First-principles data

Within r2SCAN+rVV10, barium tin oxide (Ba3SnO) in Imma, #74 (at 300 K) is found to have a lattice thermal conductivity along the a axis of 0.97 W/m-K, a κ_lat (b axis) of 0.99 W/m-K and a κ_L,c of 1.0 W/m-K. Within r2SCAN + SOC, holes in Sr4ZnRe2O12 in R-3m is found to have a Seebeck coefficient at 300 K and a carrier concentration of 1e+18 cm⁻³ of 772 uV/K, a Seebeck coefficient at 300 K and a carrier concentration of 1e+19 cm⁻³ of 573 uV/K, a Seebeck coefficient at 300 K and a carrier concentration of 1e+20 cm⁻³ of 375 uV/K and a Seebeck coefficient at 300 K and a carrier concentration of 1e+21 cm⁻³ of 176 uV/K. LuB2C2 in P4/mbm, #127 was studied in HSE06 + SOC, where its σ/τ (undoped, 300 K) equals 630 ×10¹⁸ per Ω m s, its σ/τ (undoped, 600 K) equals 630 ×10¹⁸ per Ω m s and its σ/τ (undoped, 900 K) equals 630 ×10¹⁸ per Ω m s. Ba3Ga(BO3)3 in R-3 (at 600 K) was studied in DFT (r2SCAN), where its phonon thermal conductivity (κ_ph) equals 1.7 W/m-K, its lattice thermal conductivity κ_pure of isotopically pure material equals 1.7 W/m-K, its phonon thermal conductivity for a grain size of 100 nm equals 1.4 W/m-K, its lattice thermal diffusivity equals 0.61 mm²/s, its isochoric volumetric heat capacity equals 2.74 MJ/(m³ K) and its heat-capacity-weighted mean anharmonic linewidth relative to frequency (%) equals 4.7. niobium rhodium gallium antimonide (Nb2Rh2GaSb) in I-42d, #122 was studied in HSE06 + SOC, where its intrinsic electrical conductivity in the a direction divided by the relaxation time at 600 K equals 0.0012 ×10¹⁸ per Ω m s, its intrinsic electrical conductivity in the a direction divided by the relaxation time at 900 K equals 0.042 ×10¹⁸ per Ω m s, its intrinsic σ/τ along c at 600 K equals 0.00054 ×10¹⁸ per Ω m s and its intrinsic σ/τ along c at 900 K equals 0.021 ×10¹⁸ per Ω m s. LaSb3O9 in Cmcm, #63 (at 300 K) was studied in DFT (r2SCAN), where its lattice thermal conductivity along the a axis equals 8.9 W/m-K, its κ_lat (b axis) equals 7.2 W/m-K and its κ_L,c equals 5.2 W/m-K. Ca2NCl in R-3m, #166 (at 600 K) was studied in DFT (r2SCAN), where its frequency ω at which the normalized cumulative κ_L of 100 nm grains reaches 50% equals 120 cm-1 and its frequency ω at which the normalized cumulative κ_L of 100 nm grains reaches 90% equals 260 cm-1. Within r2SCAN+rVV10 and r2SCAN, rubidium telluride (Rb2Te2) in P-62m, #189 is found to have an effective e_33 along the optimum direction of 0.02 C m⁻², a maximum d_33 over all directions of 1.6 pC/N, a highest shear-mode piezoelectric charge coefficient of 3.3 pC/N, a magnitude of the hydrostatic piezoelectric strain constant of 0.0 pC/N, a largest longitudinal piezoelectric voltage constant of 40.1 mV m/N and a maximum thickness-mode electromechanical coupling coefficient k_t² of 0.0 %. LaAl2Ge2 in P-3m1 was studied in DFT (r2SCAN), where its temperature coefficient of resistance (TCR) at 300 K equals 0.36 % per K, its specific electrical resistance at 77 K equals 4.1 micro-ohm cm, its lowest 8 nm nanowire resistivity among the three axes at 300 K equals 29 micro-ohm cm, its current-weighted MFP at 300 K equals 7.7 nm, its transport relaxation time τ_tr (Drude model, 300 K) equals 10 fs and its electronic thermal conductivity LσT at 300 K (Wiedemann–Franz) equals 30 W/m-K. Within DFT (r2SCAN), rubidium sodium titanium oxide (RbNaTiO3) in C2/c, #15 is found to have an electronic part of the relative permittivity (ε_el) of 3.20, a phonon contribution to the static permittivity of 6.71, a refractive index n of 1.79, a double refraction of 0.227, a reflectance in the transparent region below the gap of 0.080 and an electronic polarizability of 9.00 Å³ per formula unit. Within HSE06 + SOC, hole transport in NaCl-type SrO is found to have a Seebeck coefficient at 600 K and a carrier concentration of 1e+18 cm⁻³ of 845 uV/K, a Seebeck coefficient at 600 K and a carrier concentration of 1e+19 cm⁻³ of 647 uV/K, a Seebeck coefficient at 600 K and a carrier concentration of 1e+20 cm⁻³ of 450 uV/K and a Seebeck coefficient at 600 K and a carrier concentration of 1e+21 cm⁻³ of 265 uV/K. Within DFT (r2SCAN), AgSbF7 in Pnma is found to have a volume per atom of 15.9 Å³/atom. Within DFT (r2SCAN), L12 LaSn3 is found to have a maximum phonon frequency of 142 cm-1, a phonon band centre of 83 cm-1, a Debye temp. (from avg. phonon frequency) of 158 K, a largest phonon DOS gap of 0 cm-1, a zero-point energy (ZPE) of 15.4 meV/atom and a constant-volume specific heat (Cv, 298 K) of 0.199 J g⁻¹ K⁻¹. Experimentally, LaSn3 (Pm-3m) has a Debye temperature of 205 K (calorimetric, experimental value quoted from Bucher et al.). Within r2SCAN + SOC, hole transport in Cd4TeSe3 in P-43m, #215 (remark: The undoped crystal's own electrons and holes change the coefficient by 10 μV/K or more up to 10¹⁸ per cm³ at 900 K, and the second set's often at heavier doping and lower temperature too. Those values hang on the gap, and on giving electrons and holes the same relaxation time. r2SCAN usually makes a gap too narrow. HSE06 gives these bands a gap of 1.21 eV) is found to have a Seebeck coefficient at 300 K and a carrier concentration of 1e+18 cm⁻³ of 498 uV/K, a Seebeck coefficient at 300 K and a carrier concentration of 1e+19 cm⁻³ of 303 uV/K, a Seebeck coefficient at 300 K and a carrier concentration of 1e+20 cm⁻³ of 130 uV/K and a Seebeck coefficient at 300 K and a carrier concentration of 1e+21 cm⁻³ of 41 uV/K. Within DFT (r2SCAN), rubidium iron sulfide (RbFe2S3) in Cmcm, #63 (at 600 K) is found to have a median group velocity v_g of the heat carriers in the most thermally resistive direction of 1.1 km/s and a median lifetime of heat-carrying phonons along the direction of lowest thermal conductivity of 4.6 ps. FePS in P21/c, #14 (at 600 K) was studied in DFT (r2SCAN), where its frequency ω at which the normalized cumulative κ_L of 100 nm grains reaches 50% equals 198 cm-1 and its frequency ω at which the normalized cumulative κ_L of 100 nm grains reaches 90% equals 306 cm-1. orthorhombic CsPbCl3 in Pnma was studied in r2SCAN+rVV10, where its phonon free energy F_ph(50 K) equals 14 meV/atom, its phonon free energy F_ph(100 K) equals 4 meV/atom, its phonon free energy F_ph(200 K) equals -31 meV/atom, its phonon free energy F_ph(298 K) equals -78 meV/atom, its phonon free energy F_ph(600 K) equals -267 meV/atom and its phonon free energy F_ph(1000 K) equals -577 meV/atom. gallium selenide (GaSe2) in P-1, #2 was studied in hybrid DFT (HSE06), where its electronic part of the relative permittivity (ε_el) equals 5.93, its refractive index n equals 2.44, its double refraction equals 0.430, its reflectance in the transparent region below the gap equals 0.175 and its electronic polarizability equals 11.9 Å³ per formula unit. Within DFT (r2SCAN), cesium silver fluoride (Cs3AgF7) in P4/mbm, #127 (remark: has imaginary modes) is found to have a maximum imaginary frequency in the phonon spectrum (given as negative) of -117 cm-1. magnesium vanadium oxide (Mg2VO3) in P-3m1, #164 (at 600 K) was studied in r2SCAN+U, where its frequency ω at which the normalized cumulative κ_L of 100 nm grains reaches 50% equals 220 cm-1 and its frequency ω at which the normalized cumulative κ_L of 100 nm grains reaches 90% equals 382 cm-1. Within r2SCAN+U, SrNi2(PO4)2 in P-1, #2 is found to have a nearest-neighbour P–O distance of 1.51 Å, a nearest-neighbour Ni–O distance of 1.96 Å and a nearest-neighbour Sr–O distance of 2.51 Å. Within HSE06 + SOC, electron transport in silver gallium tin telluride (AgGaSnTe4) in I-4, #82 is found to have a Seebeck coefficient at 900 K and a carrier concentration of 1e+18 cm⁻³ of -561 uV/K, a Seebeck coefficient at 900 K and a carrier concentration of 1e+19 cm⁻³ of -382 uV/K, a Seebeck coefficient at 900 K and a carrier concentration of 1e+20 cm⁻³ of -213 uV/K and a Seebeck coefficient at 900 K and a carrier concentration of 1e+21 cm⁻³ of -98 uV/K. Ba2NCl in R-3m, #166 was studied in r2SCAN + SOC (remark: The undoped crystal's own electrons and holes change the coefficient by 10 μV/K or more up to 10¹⁸ per cm³ at 900 K, and the second set's often at heavier doping and lower temperature too. Those values hang on the gap, and on giving electrons and holes the same relaxation time. r2SCAN usually makes a gap too narrow. HSE06 gives these bands a gap of 1.88 eV), where its intrinsic electrical conductivity in the a direction divided by the relaxation time at 600 K equals 0.00019 ×10¹⁸ per Ω m s, its intrinsic electrical conductivity in the a direction divided by the relaxation time at 900 K equals 0.017 ×10¹⁸ per Ω m s, its intrinsic σ/τ along c at 600 K equals 0.00015 ×10¹⁸ per Ω m s and its intrinsic σ/τ along c at 900 K equals 0.013 ×10¹⁸ per Ω m s. Within DFT (r2SCAN), strontium iridium oxide (Sr11Ir4O24) in I41/a, #88 (remark: may be too low, without LO-TO splitting) is found to have a maximum phonon frequency of 740 cm-1.